- Zn₂Cd₂S₂SeTe [#40]: r2SCAN meta-GGA density 5.120 g/cm³, mean distance to the nearest neighbour 2.464 Å, lattice constant a 8.247 Å, lattice constant b 8.304 Å, lattice constant c 11.86 Å
- ordered HgS₀.₅Te₀.₅ [#160]: DFT (PBEsol) density 7.775 g/cm³, mean distance to the nearest neighbour 2.615 Å, lattice constant a 4.384 Å, lattice constant c 21.59 Å, mean distance from the Hg site to its 4 nearest neighbours 2.695 Å
- Pb3Hg2S3Te2 [I-4m2]: HSE06 hybrid DFT density 6.389 g/cm³, mean distance to the nearest neighbour 2.786 Å, lattice constant a 4.583 Å, lattice constant c 34.01 Å, mean distance from the Pb site to its 4 nearest neighbours 2.945 Å
- Mn₆CAs₂ [#162], 10 GPa: DFT (PBEsol) density 8.068 g/cm³, mean distance to the nearest neighbour 1.993 Å, mean distance from the As site to its 6 nearest neighbours 2.408 Å
- K₃RbPbP₂ [#160]: r2SCAN meta-GGA density 2.831 g/cm³, mean distance to the nearest neighbour 3.098 Å, lattice constant a 5.700 Å, lattice constant c 29.51 Å, mean distance from the Pb site to its 2 nearest neighbours 2.664 Å
- PbFCl-type BaFCl: DFT (PBEsol) density 4.663 g/cm³, mean distance to the nearest neighbour 2.815 Å, lattice constant a 4.359 Å, lattice constant c 7.189 Å, mean distance from the Cl site to its 9 nearest neighbours 3.285 Å; vs experiment: density = 4.51 g/cm³ (tetragonal, 291 K), a = 4.416, c = 7.248 Å (diffraction)
- C₃H₉Br₂IO [#15]: DFT (PBEsol) density 2.527 g/cm³, mean distance to the nearest neighbour 1.426 Å, lattice constant a 14.89 Å, lattice constant b 9.284 Å, lattice constant c 14.79 Å, β of the conventional cell 116.5 °
- nickel diselenide [#186]: r²SCAN+D3(BJ) density 6.483 g/cm³, mean distance to the nearest neighbour 2.374 Å, lattice constant a 3.517 Å, lattice constant c 10.36 Å, mean distance from the Se site to its 3 nearest neighbours 2.374 Å; vs experiment: NiSe2 (Pa-3): density = 6.7948 g/cm³ (300 K)
- MnPd₂Al₄ [#166], AFM stacking of FM (101̄0) layers: DFT (PBEsol) density 6.020 g/cm³, mean distance to the nearest neighbour 2.537 Å
- Co3PtNi4 [P4/mmm]: r2SCAN meta-GGA density 11.09 g/cm³, mean distance to the nearest neighbour 2.476 Å, lattice constant a 2.530 Å, lattice constant c 14.20 Å, mean distance from the Pt site to its 12 nearest neighbours 2.613 Å
- Co₂Rh₃Al₄ [#47]: DFT (PBEsol) density 6.207 g/cm³, mean distance to the nearest neighbour 2.467 Å, lattice constant a 4.144 Å, lattice constant b 4.181 Å, lattice constant c 8.253 Å, mean distance from the Rh site to its 10 nearest neighbours 2.547 Å
- Mg₅OSe₄ [#71]: r2SCAN meta-GGA density 4.153 g/cm³, mean distance to the nearest neighbour 2.530 Å, lattice constant a 3.640 Å, lattice constant b 5.307 Å, lattice constant c 18.77 Å, mean distance from the O site to its 6 nearest neighbours 2.437 Å
- TiV₅C₄ [#83]: r2SCAN meta-GGA density 6.157 g/cm³, mean distance to the nearest neighbour 2.157 Å, lattice constant a 5.678 Å, lattice constant c 2.934 Å, mean distance from the Ti site to its 4 nearest neighbours 2.186 Å
- InBPSb [#156]: r2SCAN meta-GGA density 5.287 g/cm³, mean distance to the nearest neighbour 2.208 Å, lattice constant a 3.902 Å, lattice constant c 6.628 Å, mean distance from the B site to its 4 nearest neighbours 2.279 Å
- Ru₂Ir₂Co [#160]: DFT (PBEsol) density 16.28 g/cm³, mean distance to the nearest neighbour 2.599 Å, lattice constant a 2.664 Å, lattice constant c 32.14 Å, mean distance from the Ir site to its 12 nearest neighbours 2.672 Å
- In3AlP2Sb2 [Pm]: r2SCAN meta-GGA density 4.886 g/cm³, mean distance to the nearest neighbour 2.583 Å, lattice constant a 7.478 Å, lattice constant b 4.311 Å, lattice constant c 7.562 Å, β of the conventional cell 109.3 °